Computed values

Within SCAN+rVV10, CaMg<sub>2</sub>CdSe<sub>4</sub> in Fmmm is found to have an electron band mass of 0.32 mₑ.

Within DFT-PBEsol, CaCu2O3 in Pmmn is found to have a formation energy of -1.44 eV/atom.

NiSi<sub>2</sub>P<sub>3</sub> in Imm2 was studied in vdW-DF-C09, where its density of states within about 0.2 eV of the Fermi energy equals 0.230 states/eV per atom.

Au<sub>2</sub>CdGeS<sub>4</sub> in Pmn2<sub>1</sub> was studied in DFT-PBEsol (remark: doubtful), where its imaginary part of the refractive index at 589 nm equals 0.427.

Within HSE12s, Li5RhO4 in C2/m is found to have a maximum local spin moment of 1.590 μ_B.

Within DFT-r2SCAN, AgSnTlS<sub>3</sub> in Cmcm (biaxially strained by +1.6% in the (001) plane) is found to have a distance from Sn to its farthest first-shell neighbor of 3.055 Å and a strain perpendicular to the (001) plane of -0.929 %.

Within DFT-HSE06, rock salt HfN in Fm-3m ([111] axis strained uniaxially by -1.2%) is found to have a density of states within about 0.2 eV of the Fermi energy of 0.260 states/eV per atom, a ⟨v<sub>F</sub>⟩ of 12.45 10⁵ m/s, a ΔE vs. the undeformed cell of 1.887 meV per atom and an applied uniaxial stress (σ > 0 for tension) of -4.166 GPa.

Within SevenNet-0+D3(BJ) (machine-learned potential), ordered Hf<sub>0.25</sub>Zr<sub>0.75</sub>Se<sub>3</sub> in Cm ([010] axis strained uniaxially by +3%) is found to have an average volume per atom of 22.5 Å3/atom.

HgPb3Se2Te2 in Cmmm was studied in MACE-MPA-0 (machine-learned potential) (remark: without LO-TO splitting), where its highest-frequency Γ mode without LO–TO splitting equals 123 1/cm.

Within PET-OMat-S (machine-learned potential), TaVGe in Imma is found to have a VRH shear modulus G of 76.95 GPa, a modulus of elasticity (Hill average) of 202.8 GPa, a ν<sub>VRH</sub> of 0.318, a polycrystalline longitudinal sound velocity of 5.121 km/s, a speed of sound (shear waves, polycrystal) of 2.645 km/s and a Debye temperature from elastic wave velocities of 355.0 K.

SrHfSe<sub>3</sub> in I4/mcm was studied in MS0, where its average volume per atom equals 26.8 Å3/atom.

Ta<sub>3</sub>Nb<sub>2</sub>Pt in Cmmm was studied in LAK, where its density of states within about 0.2 eV of the Fermi energy equals 0.713 states/eV per atom.

Within PET-OMat-S (machine-learned potential), ordered Ba<sub>0.5</sub>Sr<sub>0.5</sub>Bi<sub>2</sub>O<sub>6</sub> in C2/m (biaxially strained by +0.8% in the (001) plane) is found to have an average volume per atom of 17.7 Å3/atom.

NbV3Se6Te2 in P3m1 was studied in optPBE-vdW, where its density of states within about 0.4 eV of the Fermi energy equals 0.550 states/eV per atom, its spin polarization around the Fermi energy equals -13.71 % and its maximum local spin moment equals 1.016 μ_B.

Within DFT (LDA), Mg3Pd3P4 in P-43m (remark: doubtful) is found to have a density of states within about 0.2 eV of the Fermi energy of 0.445 states/eV per atom.

ordered Hf<sub>0.5</sub>Zr<sub>0.5</sub>IrCoIn in P-4m2 was studied in LDA (VWN), where its total magnetic moment per atom equals 0.21 Bohr magnetons per atom.

Within DFT-PBEsol, ordered MgMnS<sub>1.5</sub>Se<sub>0.5</sub> in R3m (in the Mg<sub>2</sub>Cd<sub>2</sub>S<sub>3</sub>Se lattice) is found to have a total magnetic moment per atom of 1.25 Bohr magnetons per atom.

HfCuIn in P-62m (+0.5% biaxial strain in the (0001) plane) was studied in r2SCAN-L, where its density of states within about 0.2 eV of the Fermi energy equals 0.358 states/eV per atom, its ΔE vs. the undeformed cell equals 0.388 meV per atom and its mean in-plane stress (negative in compression) equals 0.812 GPa.

ordered Ti<sub>3</sub>Te<sub>0.5</sub>S<sub>0.5</sub> in Amm2 (ordering with Amm2 symmetry, 0% of pairs unlike) was studied in PET-OMat-S (machine-learned potential), where its average volume per atom equals 16.9 Å3/atom.

Cd<sub>3</sub>SeTe<sub>2</sub> in I4/mmm was studied in WC, where its density of states within about 0.2 eV of the Fermi energy equals 0.371 states/eV per atom.

C<sub>6</sub>H<sub>4</sub>N<sub>2</sub>Se in P2<sub>1</sub>/c (P = 1.5 GPa) was studied in HSE06+D3(BJ), where its average volume per atom equals 10.8 Å3/atom. Experimentally, C6H4N2Se (P21/c) at ambient pressure has a volume of 12.63 Å³/atom (291 K, diffraction).

InSnO3 in P-31m (-2.4% biaxial strain in the (0001) plane) was studied in HSE12, where its computed minimum direct band gap equals 3.129 eV and its median energy of optical transitions equals 8.506 eV.

Mg<sub>4</sub>MnCd<sub>3</sub>S<sub>4</sub>Te<sub>4</sub> in Cm ([010] axis strained uniaxially by +1.5%) was studied in TPSSh, where its total magnetic moment per atom equals 0.31 Bohr magnetons per atom.

C<sub>18</sub>H<sub>4</sub>Cl<sub>4</sub>N<sub>4</sub>S<sub>4</sub> in P-1 was studied in DFT (LDA) (remark: doubtful: it includes the strain energy of another functional's geometry), where its formation energy equals 0.03 eV/atom.